DFT results

Crystal, Symmetry, Functional, Result, measured
AuAsTe, C2/m, r2SCAN+rVV10, bulk modulus 44 GPa, -
calcite-type BInO₃, "R3̄c, #167", hybrid DFT (HSE06), calculated band gap 4.7 eV, band gap 5.4 eV (powder)